rhombohedral NbTaCSi [No. 160] | revPBE (remark: doubtful: it includes the strain energy of another functional's geometry) | energy of formation -0.43 eV/atom
monoclinic AgFe<sub>3</sub>F<sub>10</sub> [No. 9] | r²SCAN | calculated gap between filled and empty bands at the mesh's k-points, which can be wider than the band gap (0 if under 0.1 eV) 1.49 eV
Ca2TiSiO6 [P4/mmm], -0.75% uniaxial strain along [001] | PBE | mean transverse strain 0.184 %
TaNbO5 [Pmc21], -1.5% biaxial strain in the (001) plane | PBEsol | calculated smallest direct gap 2.756 eV
rhombohedral RuNiGe<sub>4</sub> [No. 166], biaxial ε<sub>∥</sub> = +2%, (10-10) plane | SCAN | density of states within about 0.2 eV of the Fermi level 0.468 states/eV per atom
orthorhombic MnTa [No. 59] | CHGNet 0.3.0 (machine-learned potential) (remark: not the ground state; doubtful: it relaxed to a cell whose proportions differ from the given one's by over 8%) | volume 15.1 Å³/atom
tetragonal LiTiO<sub>3</sub> [No. 99] | PBE | energy of formation -2.21 eV/atom
trigonal In<sub>2</sub>BP<sub>2</sub>As [No. 156] | r²SCAN | volume 21.8 Å³/atom
W<sub>3</sub>MoS<sub>8</sub>, two-dimensional crystal, uniaxial ΔL/L<sub>0</sub> = -1% along the in-plane direction orthogonal to a shortest lattice vector | MACE-MPA-0 (machine-learned potential) | energy relative to the unstrained cell 1.339 meV/atom | uniaxial stress, positive in tension -1.468 N/m
trigonal PbZnSeTe [No. 156] | WC | volume 31.3 Å³/atom
Al2O3 [Pna21], -2% biaxial strain in the (001) plane | r2SCAN+D3(BJ)-ATM | hole mass (harmonic mean over directions) 2.430 m_e | energy relative to the unstrained cell 10.84 meV/atom | mean in-plane stress, positive in tension -9.917 GPa
cubic Mg<sub>3</sub>SnO [No. 221] | PBEsol | volume 16.4 Å³/atom
tetragonal K<sub>2</sub>BrCl [No. 123] | GW (G0W0 from LDA) | calculated band gap 6.87 eV
wurtzite BN | PBE+D4 | volume 5.9 Å³/atom; vs measured: BN (F-43m): volume 5.91 Å³/atom (diffraction)
trigonal ScSbTe<sub>3</sub> [No. 156] | r2SCAN+SOC | hole mass (harmonic mean over directions) 0.816 m_e
CoPd3Cu2Sn6 [P-3m1] | SevenNet-l3i5 (machine-learned potential) | energy of formation -0.27 eV/atom
hexagonal ScAlN<sub>2</sub> [No. 187] | PBE (remark: doubtful; without LO-TO splitting) | top optical phonon 650 cm-1
trigonal NiMo<sub>2</sub> [No. 164] | r²SCAN | energy of formation 0.32 eV/atom
rhombohedral Zr<sub>3</sub>O [No. 155], uniaxial strain ∥ [11-20]: -3% | SevenNet-0 (machine-learned potential) | volume 18.2 Å³/atom; vs measured: unstrained Zr3O (R-3c): volume 17.83 Å³/atom (diffraction)
monoclinic ZrSi<sub>2</sub>O<sub>6</sub> [No. 5], uniaxial strain ∥ [100]: +2% | HSE06@PBE | calculated smallest direct gap 7.061 eV
rhombohedral InGaPBi [No. 160] | r²SCAN | density of states within about 0.2 eV of the Fermi level 0.021 states/eV per atom
monoclinic ZnWO<sub>4</sub>, uniaxial strain ∥ [010]: +2% | PBE (remark: doubtful: the differences between the cells may be largely numerical noise or rounding) | mean electron mass 1.18 m_e
cubic Eu<sub>2</sub>HgCd [No. 225] | PBEsol | net moment 3.53 μB/atom
monoclinic Cr<sub>2</sub>VTe<sub>4</sub> [No. 12], biaxial ε<sub>∥</sub> = -1%, (001) plane | MACE-MPA-0 (machine-learned potential) | volume 24.0 Å³/atom